Computed values

## ordered Ge₀.₅Si₀.₅O₂(100) [P4̄2₁m], 8.6 Å thick film
HSE06@PBE results
computed band gap: 4.87 eV

## Na₅H₇Se₄O₁₈ [P1̄], S_O (site 9 of 9), on 1 of 18 sublattice sites
GGA-PBEsol results
computed widest gap near the Fermi level: 2.543 eV
computed gap between filled and empty levels: 2.543 eV

## WTiO₄ (tungsten titanium oxide) [Cmmm]
r²SCAN results
density of states within about 0.2 eV of the Fermi level: 0.592 states/eV per atom

## ordered Ge₀.₅SiSn₀.₅C(100) [I4̄m2], 6.9 Å thick film
WC results
density of states within about 0.2 eV of the Fermi level: 0.257 states/eV per atom

## InBPSb(112̄0) [P3m1], 5.8 Å thick film
PBE0@PBE results
electron affinity: 4.17 eV

## Ag₂CuAl₂ intermetallic [Immm]
r²SCAN results
density of states within about 0.2 eV of the Fermi level: 0.285 states/eV per atom

## AlBN2 [Cm], under -0.5% of biaxial strain in the (001) plane (on the ordered crystal's own axes)
GGA-PBE results
lattice constant a: 11.34 Å
lattice constant b: 2.662 Å
lattice constant c: 4.906 Å

## ferroelectric orthorhombic hafnium oxide(100), 10.5 Å thick film
PW91 results
remark: doubtful: it includes the strain energy of another functional's geometry
surface energy: 1.32 J/m²

## B1 zirconium nitride(001), 4.6 Å thick film
rev-vdW-DF2 results
density of states within about 0.2 eV of the Fermi level: 0.506 states/eV per atom

## SrLaGe₄ (strontium lanthanum germanide) [P6/mmm], (112̄0)-oriented surface, 6.6 Å thick film
revPBE results
computed band gap: 0.00 eV

## NbWS₄ (niobium tungsten sulfide) [Cm], isolated sheet, thickness of 2 layers
GGA-PBE results
work function: 5.92 eV

## RuIr intermetallic [P4/mmm], (110)-oriented surface, 5.7 Å thick film
GGA-PBE results
density of states within about 0.2 eV of the Fermi level: 1.423 states/eV per atom

## Ge (germanium) [I4₁/amd], Oᵢ (q = 0), 32-atom supercell at +0.5% equibiaxial strain parallel to (001), pure elements as reservoirs
MACE-MPA-0 (machine-learned potential) results
formation energy: -1.26 eV

## ordered AlP₀.₂As₀.₈ [Cm], Ge_Al (site 1 of 5), on 1 of 15 sublattice sites
HSE results
remark: doubtful
net spin moment of the cell: 0.500 μB
largest spin moment on one atom: 0.064 μB

## t-tellurium(0001), 10.0 Å thick film
HSE results
computed band gap: 0.00 eV
measured: bulk Te (P3121): band gap 0.33 eV

## ordered Sn₀.₁Si₀.₄Ge₀.₅ [Cm]
GFN1-xTB (tight binding) results
computed band gap: 0.34 eV

## MoSeTe, isolated sheet
PET-OMat-S (machine-learned potential) results
mean in-plane Young's modulus of the sheet: 80.12 N/m

## NaCl-type tin antimonide
revPBE results
density of states within about 0.4 eV of the Fermi level: 0.440 states/eV per atom

## GeSi₂O₆ [C2], Al_Si, dopant: Al, 25%
AM05 results
net spin moment of the cell: 1 μB
largest spin moment on one atom: 0.231 μB

## Ga3P2As [P-4m2], neutral As vacancy, 24-atom cell
GGA-PBEsol results
mean outward shift of the defect site's first shell of neighbours: -0.207 Å
largest shift of a host atom: 0.813 Å

## pyrite-type ruthenium disulfide, Se_S, on 1 of 16 sublattice sites
r²SCAN results
lattice constant a: 5.654 Å
mean distance from the doped site to its 4 nearest neighbours: 2.379 Å
change in volume per atom: 1.242 %

## alpha-Ti [P63/mmc], (0001) surface, 11.3 Å film
optB88-vdW results
density of states within about 0.2 eV of the Fermi level: 1.312 states/eV per atom

## CoNiCu intermetallic, slab cut parallel to the (100) plane, film thickness ca. 12 Å, {0001} surface in the underlying hexagonal setting
RPBE results
density of states within about 0.2 eV of the Fermi level: 1.014 states/eV per atom
spin polarisation near the Fermi level: -65.28 %
largest spin moment on one atom: 1.767 μB

## ordered W₀.₅Mo₀.₅S₁.₅Te₀.₅ [P3m1], v_Te (q = 0), 24-atom supercell, elemental reference states
DFT-LDA results
remark: doubtful: it includes the strain energy of another functional's geometry
formation energy: 1.81 eV